First-principles data

Rb2TeO2F4 (I4/m)
functional: SevenNet-l3i5 (machine-learned potential)
formation energy per atom: -2.11 eV/atom

Pd2Si (Immm, No. 71)
functional: hybrid DFT (HSE06)
formation energy per atom: -0.68 eV/atom
experimental value: Pd2Si (P-62m): formation enthalpy -240 kJ/mol (298 K)

AlYO3 (P3m1, No. 156)
functional: WC
remark: doubtful: it includes the strain energy of another functional's geometry
formation energy per atom: -3.08 eV/atom
experimental value: AlYO3 (perovskite, Pnma): formation enthalpy -1813.4 kJ/mol (298 K)

Pt3Rh (Pm-3m)
functional: RPA@r²SCAN
formation energy per atom: -0.02 eV/atom

TaBaP2 (R-3m, No. 166)
functional: RPA@r²SCAN
formation energy per atom: -0.86 eV/atom

SnGa4O8 (C2/m, No. 12)
functional: MS-PBEl
remark: doubtful: it includes the strain energy of another functional's geometry
formation energy per atom: -1.76 eV/atom

CuWTi (I4mm, No. 107)
functional: optB88-vdW
formation energy per atom: 0.21 eV/atom

Sn6SiO8 (F-43m, No. 216)
functional: r²SCAN+rVV10
formation energy per atom: -1.72 eV/atom

HgBeGeS4 (I-4, No. 82)
functional: PBEsol+D3(BJ)
remark: doubtful: it includes the strain energy of another functional's geometry
formation energy per atom: -0.58 eV/atom

Pb3Cu2GeAs6 (P1, No. 1)
functional: optB86b-vdW
remark: doubtful: it includes the strain energy of another functional's geometry
formation energy per atom: 0.12 eV/atom

TiAu3NaTe4 (P-43m, No. 215)
functional: SCAN
remark: doubtful: it includes the strain energy of another functional's geometry
formation energy per atom: -0.52 eV/atom

TaLaO4 (Cmc2_1, No. 36)
functional: SevenNet-l3i5 (machine-learned potential)
formation energy per atom: -3.24 eV/atom

AuRbF6 (R-3m, No. 166)
functional: DFT (r2SCAN)
formation energy per atom: -1.70 eV/atom

Ti3Cu2Al (P4/mmm)
functional: rSCAN
remark: doubtful: it includes the strain energy of another functional's geometry
formation energy per atom: -0.19 eV/atom

NiNdSi3 (I4mm, No. 107)
functional: DFT (r2SCAN)
formation energy per atom: -0.60 eV/atom

Zn2Cu2Ca3P4 (P-3m1, No. 164)
functional: DFT (PBEsol)
formation energy per atom: -0.82 eV/atom

Al2AsSb (I-42d, No. 122)
functional: PET-MAD-S 1.6 (machine-learned potential)
formation energy per atom: -0.41 eV/atom

CdN2 (P6/mmm)
functional: DFT (PBEsol)
formation energy per atom: 0.17 eV/atom

MgCd2S3 (P6_3mc, No. 186)
functional: DFT (LDA)
remark: doubtful: it includes the strain energy of another functional's geometry
formation energy per atom: -0.95 eV/atom

AgYS2 (Pmm2, No. 25)
functional: rSCAN
remark: doubtful: it includes the strain energy of another functional's geometry
formation energy per atom: -1.47 eV/atom

BaCa3Ir2Ag2N2 (Fmmm)
functional: hybrid DFT (HSE06)
formation energy per atom: -0.48 eV/atom

InZr3 (P6_3/mmc, No. 194)
functional: DFT (LDA)
formation energy per atom: -0.29 eV/atom

Al2PtRu (P4/mmm, No. 123)
functional: DFT (r2SCAN)
formation energy per atom: -1.01 eV/atom

CuAu-ordered InCuS2 (P-4m2)
functional: PET-OMAD-S (machine-learned potential)
formation energy per atom: -0.51 eV/atom
experimental value: InCuS2 (I-42d): formation enthalpy -222 kJ/mol, or -0.574 eV per atom (give or take 0.034, from 902 to 1,110 K, by Knudsen-cell mass spectrometry)